Computed values

Compound & Symmetry & Case & experiment & Method & Remark & Result \\
\hline
ScCoNiB2 & I-4m2 & - & - & SevenNet-0 (machine-learned potential) & - & Voigt–Reuss–Hill shear modulus 67.49 GPa; aggregate Young's modulus Y (VRH) 179.9 GPa; stiffness matrix element C11 254.3 GPa; stiffness matrix element C12 147.7 GPa; stiffness matrix element C13 138.5 GPa; stiffness matrix element C33 256.3 GPa \\
Na3TaSe4 & I-42m & - & - & WC & - & calculated Eg^dir 2.482 eV \\
In2Al5Sb4As3 & R3m & at 3 GPa & - & PET-OMAD-S+D3(BJ) (machine-learned potential) & - & lowest optical phonon frequency at Γ (imaginary shown as negative) 22.08 cm⁻¹ \\
HfSnSSe3 & P3m1 & at p = 1.5 GPa & - & DD-RSH-CAM+SOC & - & calculated Eg^dir 1.784 eV \\
RuNi2Ag & R-3m & at the lattice parameters of CoNi2Ag & - & PET-OMat-S (machine-learned potential) & without LO-TO splitting & highest optical phonon frequency at Γ 280 cm⁻¹ \\
Ti3MoW2Ge2Si & Amm2 & - & - & HSE06 & - & bulk modulus B 200 GPa \\
ordered Ga0.5Al0.5N & P4/nmm & - & - & sX-LDA & - & calculated energy band gap 3.1 eV \\
LiGaSSe & R3m & - & - & rVV10 & - & lowest optical phonon frequency at Γ (imaginary shown as negative) -152.3 cm⁻¹ \\
HfPtS3Se & Cm & - & - & r²SCAN+D3(BJ) & - & atomic volume 21 Å³ per atom \\
Co4HfNbSi4 & Cmmm & uniaxially strained by +0.8% along [100] & - & MACE-MPA-0 (machine-learned potential) & - & lowest optical phonon frequency at Γ (imaginary shown as negative) 79.38 cm⁻¹ \\
SrCaNCl & P63mc & - & - & DD-PBE0 & - & calculated Eg^dir 3.932 eV \\
Mo2Fe & P-3m1 & at p = 2.5 GPa & - & r²SCAN & - & lowest optical phonon frequency at Γ (imaginary shown as negative) 152.4 cm⁻¹ \\
PtHg2Zn3 & P4/mmm & - & - & HSE06 & - & atomic volume 17 Å³ per atom \\
MnSc2O & R3m & - & - & SevenNet-l3i5 (machine-learned potential) & doubtful: it relaxed to a cell whose proportions differ from the given one's by over 8% & atomic volume 18 Å³ per atom \\
AgNiP & I4/mmm & - & - & PET-OMat-S (machine-learned potential) & - & stiffness matrix element C44 9.17 GPa; Hill-averaged Poisson ratio 0.449; longitudinal acoustic velocity (polycrystalline average) 4.080 km s⁻¹; speed of sound (shear waves, polycrystal) 1.243 km s⁻¹; Debye temperature ΘD from the average sound velocity 173.1 K \\
CrNiSe2 & P-31m & at the lattice parameters of TiCrSe2 & - & r²SCAN & - & electronic DOS in a window of about ±0.4 eV centered on the Fermi energy 0.650 states/eV per atom; near-EF spin polarization -14.94 %; highest spin magnetic moment among all atomic sites 3.706 μB \\
lanthanum aluminum oxide & Imma & - & LaAlO3 (Pm-3m): volume = 11.08 Å³/atom (diffraction) & rSCAN & - & atomic volume 11 Å³ per atom \\
TiRu2RhAl2 & Cmmm & +2.4% uniaxial strain along [010], other dimensions held & - & r²SCAN & - & electronic DOS in a window of about ±0.2 eV centered on the Fermi energy 0.357 states/eV per atom; E_strained − E_unstrained 8.932 meV atom⁻¹; σ (uniaxial, tension positive) 8.502 GPa \\
In2PBi & I-42d & - & - & PET-OMAD-S (machine-learned potential) & - & atomic volume 31 Å³ per atom \\
HfFe4Pd & F-43m & - & - & PBEsol+DMFT & - & largest persistent d-electron local moment in the paramagnet 1.565 μB; largest instantaneous d-electron local moment 2.265 μB; quasiparticle mass enhancement factor m*/mb 3.583 \\
Heusler Co2MnGa & Fm-3m & - & ordered moment = 3 μB (L21, for Mn) & WC & - & electronic DOS in a window of about ±0.2 eV centered on the Fermi energy 0.579 states/eV per atom; mean Fermi speed 1.894 10⁵ m/s; near-EF spin polarization 73.43 %; highest spin magnetic moment among all atomic sites 2.636 μB \\
In2Al3As2Sb3 & Imm2 & - & - & HSE06 & - & E_form -0.3 eV atom⁻¹ \\
ReVS3Se & P3m1 & - & - & HSE06+D3(BJ) & - & atomic volume 16 Å³ per atom \\
Sc2AlGaN4 & C2/m & - & - & PET-OMat-S (machine-learned potential) & - & atomic volume 10 Å³ per atom \\